{"compound": "In3GaTe2Se2", "space_group": "C2", "method": "HSE06", "theoretical band gap [eV]": 0.69}
{"compound": "ordered HgSe₀.₅Te₀.₅", "space_group": "R3m, no. 160", "method": "r2SCAN+rVV10", "theoretical band gap [eV]": 0.00}
{"compound": "RuCuAl₄", "space_group": "I422, no. 97", "system": "(100) facet, thickness t = 11.9 Å", "method": "r2SCAN+rVV10", "theoretical band gap [eV]": 0.00}
{"compound": "Mg₃Au", "space_group": "P6₃/mmc, no. 194", "system": "(0001) facet, thickness t = 17.1 Å", "method": "PBE", "theoretical band gap [eV]": 0.00}
{"compound": "ZnGeN₂", "space_group": "P3m1, no. 156", "system": "(112̄0) facet, thickness t = 9.6 Å", "method": "HSE06", "theoretical band gap [eV]": 1.07, "experiment": "bulk ZnGeN2 (Pna21): band gap = 3.2 eV (powder, diffuse reflectance at room temperature)"}
{"compound": "K₄ZnPAs", "space_group": "R3m, no. 160", "system": "(112̄0) facet, thickness t = 8.5 Å", "method": "PBEsol", "theoretical band gap [eV]": 0.33}
{"compound": "LiNbS3", "space_group": "R3c", "system": "(11-20) surface, 12.6 Å film", "method": "HSE06@PBE", "theoretical band gap [eV]": 1.90}
{"compound": "InTe", "system": "(001) film, about 9 Å thick, with Ga for the outermost In", "method": "r2SCAN", "theoretical band gap [eV]": 0.00}
{"compound": "ordered Cd₀.₅Hg₀.₅S", "space_group": "R3m, no. 160", "system": "(112̄0) facet, thickness t = 6.2 Å", "method": "HSE06@PBE", "theoretical band gap [eV]": 2.15}
{"compound": "ZrO₂", "space_group": "P4₂/nmc, no. 137", "method": "GW (G0W0 from PBE)", "theoretical band gap [eV]": 5.57, "experiment": "band gap = 5.8 eV (tetragonal)"}
{"compound": "Nb₈Ni₂SnSi", "space_group": "P422, no. 89", "method": "BLYP", "theoretical band gap [eV]": 0.00}
{"compound": "LaIn₆", "space_group": "P4/nbm, no. 125", "method": "PBEsol", "theoretical band gap [eV]": 0.00}